Calculated properties

Q: What does hybrid DFT (HSE06) give for Ni$_{2}$PbO$_{4}$ in Fd-3m?
A: The maximum local spin moment is 1.734 Bohr magnetons.

Q: What does DFT (r2SCAN) give for Zn4S2SeTe in Pm?
A: The low-frequency dielectric constant is 9.4.

Q: What does DFT-PBEsol give for TiMoN in P31m?
A: The C33 is 455.9 GPa, the C44 is 151.3 GPa, the Poisson's ratio (Voigt–Reuss–Hill average) is 0.265, the speed of sound (longitudinal, polycrystalline) is 8.059 km s⁻¹, the speed of sound (shear waves, polycrystal) is 4.559 km s⁻¹ and the θ$_{D}$ from the mean sound velocity is 663.0 K.

Task: estimate the DFT (LDA) result for zinc silicon nitride in I-42d.
Answer: softest optical mode frequency at q = 0 (negative if unstable) 183.6 cm-1

Q: What does DFT (LDA) give for HfSH$_{2}$ in R3m?
A: The volume per atom is 10.4 Å3/atom.

Task: estimate the DFT-PBEsol result for TaCu2In in Fm-3m (+3% biaxial strain in the (110) plane, other dimensions held).
Answer: softest optical mode frequency at q = 0 (negative if unstable) 110.9 cm-1

Task: estimate the PET-OMat-S (machine-learned potential) result for In4GaSb3Te3 in Pmm2.
Answer: G$_{H}$ 13.27 GPa, aggregate Young's modulus Y (VRH) 33.65 GPa, frequency of the highest optical mode at Γ in the computed cell 197.1 cm-1, energy relative to the composition-weighted average of Ga$_{5}$Sb$_{3}$Te$_{3}$ and In$_{5}$Sb$_{3}$Te$_{3}$ in their Pmm2 forms -1.725 meV atom⁻¹, Poisson's ratio (Voigt–Reuss–Hill average) 0.268 and speed of sound (longitudinal, polycrystalline) 2.811 km s⁻¹

Q: What does evGW0@r²SCAN give for silver indium telluride in I-42m ((110) biaxial strain, ε = +1%)?
A: The calculated energy band gap is 1.89 eV.
Experimentally, unstrained AgInTe2 (I-42d) has a band gap of 0.96 eV.

Task: estimate the HSE06+D3 result for MgZnAsI in R-3m.
Answer: softest optical mode frequency at q = 0 (negative if unstable) 29.75 cm-1

Q: What does r²SCAN+SOC give for Mg$_{3}$IrGa$_{3}$Ge$_{2}$ in P-62m?
A: The formation energy from the elements is -0.32 eV atom⁻¹.

Q: What does r²SCAN+SOC give for OsSi$_{4}$As$_{4}$ in P1?
A: The calculated lowest direct bandgap is 1.726 eV.

Q: What does LDA+SOC give for quaternary Heusler MnCoNiSn?
A: The density of states within about 0.2 eV of the Fermi energy is 0.921 states/eV per atom, the maximum local spin moment is 3.280 Bohr magnetons and the highest atom-resolved orbital moment m$_{L}$ in absolute value is 0.049 Bohr magnetons.

Task: estimate the PBEsol+SOC result for CoNi$_{3}$Ag$_{2}$ in P2/m (at the lattice parameters of CoNi$_{3}$Cu$_{2}$).
Answer: density of states within about 0.2 eV of the Fermi energy 1.024 states/eV per atom, maximum local spin moment 1.542 Bohr magnetons and highest atom-resolved orbital moment m$_{L}$ in absolute value 0.072 Bohr magnetons

Q: What does WC give for scandium tantalate in I-4m2 ([001] axis strained by -2.25%, remaining dimensions unchanged)?
A: The calculated lowest direct bandgap is 3.041 eV.

Task: estimate the PET-OMAD-S (machine-learned potential) result for CaAl2Si2-type BaMg$_{2}$As$_{2}$.
Answer: energy per atom referenced to the I4/mmm structure -22.58 meV atom⁻¹

Q: What does WC give for VPdAl2 in P4/mmm, No. 123?
A: The calculated energy band gap is 0.00 eV.